Computed values

Hf3ZrTi2N6 in C2/m, No. 12; LAK; average DOS within approximately ±0.4 eV of the Fermi level: 0.378 states/eV per atom
wurtzite CuCl in P63mc, -1.5% biaxial strain in the (0001) plane; DFT (PBE); cell volume per atom: 19.8 A^3/atom [measured: unstrained CuCl (P63mc): volume = 21.25 Å³/atom (diffraction)]
face-centered cubic Ti; DFT (PBEsol); cell volume per atom: 16.6 A^3/atom [measured: Ti (P63/mmc): volume = 17.64 Å³/atom (diffraction)]
La2TaAsO8 in Cm, No. 8; DFT (PBEsol); a-axis length: 14.08 Å; unit-cell parameter b: 3.906 Å; lattice parameter c: 5.541 Å; ρ: 7.217 g/cm^3; mean nearest-neighbor separation: 1.968 Å; conventional unit-cell parameter β: 92.62 degrees